First-principles data

When Ba2RuZnN (space group P4/mmm) is calculated with GGA-PBEsol, the E_form is -0.29 eV atom⁻¹. When TiTa7 (space group P4/mmm, tetragonal) is calculated with HSE, the calculated E_gap is 0.00 eV. We ran r²SCAN on In4GaP3Sb2 (space group R3m, rhombohedral) (+0.8% biaxial strain in the (11-20) plane) and found that its lattice strain perpendicular to the (11-20) planes is -0.627 %. We ran TM on VPt2S5Se (space group P3m1, trigonal) (remark: doubtful: it includes the strain energy of another functional's geometry) and found that its E_form is -0.53 eV atom⁻¹. We ran LDA on diamond cubic tin (at 1 GPa) and found that its atomic volume is 33.0 A^3/atom. In experiments on Sn (Fd-3m) at ambient pressure, the volume is 34.19 Å³/atom (diffraction). We ran r2SCAN+D3(BJ) on NaLi2N9 (space group C2/m, monoclinic) and found that its ε_s is 7.9. When In3AlAs3Sb (space group Pmm2, orthorhombic) is calculated with r2SCAN+D4 (remark: doubtful: it includes the strain energy of another functional's geometry), the E_form is -0.36 eV atom⁻¹. When TiSi3C4 (space group P-4m2, tetragonal) is calculated with DD-r2SCANH, the calculated smallest valence-to-conduction band gap at the same k-point is 2.236 eV. We ran HSE06+D3(BJ) on PbCdBr2I2 (space group C2/m, monoclinic) (remark: without LO-TO splitting) and found that its highest optical phonon frequency at Γ is 139 cm-1. When ZnCdAl3GaO8 (space group P-1) is calculated with MACE-MPA-0 (machine-learned potential), the E_form is -2.32 eV atom⁻¹. We ran PET-OMAD-S (machine-learned potential) on AlBNP (space group P3m1) and found that its atomic volume is 11.4 A^3/atom. We ran LDA on cristobalite-type BAsO4 (space group I-4) (-2.4% biaxial strain in the (110) plane) and found that its atomic volume is 10.4 A^3/atom. Measurements on unstrained BAsO4 (I-4) find a volume of 11.26 Å³/atom (diffraction).